{"compound": "CdNa2Se2", "space_group": "#72", "method": "DFT (PBEsol)", "volume [Å³/atom]": 26}
{"compound": "FeLa3MnS7", "space_group": "#173", "method": "DFT (r2SCAN)", "volume [Å³/atom]": 23}
{"compound": "KCdP", "space_group": "P63/mmc", "method": "DFT (r2SCAN)", "volume [Å³/atom]": 28}
{"compound": "β-KSiH3", "space_group": "Pnma", "method": "DFT (r2SCAN)", "volume [Å³/atom]": 16, "measured": "volume 16.26 Å³/atom (diffraction)"}
{"compound": "Ba2AsI2", "space_group": "C2/m", "method": "r²SCAN+rVV10", "volume [Å³/atom]": 43}
{"compound": "O6Pb2TiV", "space_group": "#107", "method": "r²SCAN+U", "volume [Å³/atom]": 13}
{"compound": "TiVO4", "space_group": "Pmc21", "method": "r²SCAN+U", "volume [Å³/atom]": 16}
{"compound": "HfIrSb", "space_group": "#62", "method": "rev-vdW-DF2", "volume [Å³/atom]": 20}
{"compound": "Cs6Cu2F9", "space_group": "#8", "method": "DFT (PBE)", "volume [Å³/atom]": 26}
{"compound": "monoclinic disilver carbonate", "method": "PBE+D3", "volume [Å³/atom]": 13, "measured": "volume 12.57 Å³/atom (diffraction)"}
{"compound": "titanium(IV) oxide", "space_group": "#164", "method": "r²SCAN+rVV10", "volume [Å³/atom]": 12, "measured": "TiO2 (P42/mnm): volume 10.39 Å³/atom (300 K, diffraction)"}
{"compound": "BeB2O4", "space_group": "Ibam", "method": "r²SCAN+rVV10", "volume [Å³/atom]": 10}
{"compound": "Cd2I6Sr", "space_group": "#164", "method": "DFT (r2SCAN)", "volume [Å³/atom]": 41}
{"compound": "ScBeCH", "space_group": "R-3m", "method": "DFT (PBEsol)", "volume [Å³/atom]": 9}
{"compound": "La2O6TiV", "space_group": "#12", "method": "r²SCAN+U", "volume [Å³/atom]": 12}
{"compound": "KNaO3Te", "space_group": "#173", "method": "DFT (PBE)", "volume [Å³/atom]": 18}
{"compound": "Co6Nb2W5", "space_group": "#160", "method": "DFT (r2SCAN)", "volume [Å³/atom]": 13}
{"compound": "BeCr3", "space_group": "#223", "method": "DFT (PBE)", "volume [Å³/atom]": 11}
{"compound": "ordered K0.5Li0.5MgP", "space_group": "#129", "method": "r²SCANh", "volume [Å³/atom]": 22}
{"compound": "I4Mg3O", "space_group": "#46", "method": "DFT (PBE)", "volume [Å³/atom]": 42}
{"compound": "OsSiTi", "space_group": "#194", "method": "DFT (PBE)", "volume [Å³/atom]": 14}
{"compound": "AuNaSb", "space_group": "#59", "method": "DFT (r2SCAN)", "volume [Å³/atom]": 25}
{"compound": "BaZnF4", "space_group": "I41/a", "method": "DFT (r2SCAN)", "volume [Å³/atom]": 17, "measured": "BaZnF4 (Cmc21): volume 14.85 Å³/atom (295 K, diffraction)"}
{"compound": "Ba4Fe4O9", "space_group": "#69", "method": "DFT (r2SCAN)", "volume [Å³/atom]": 15}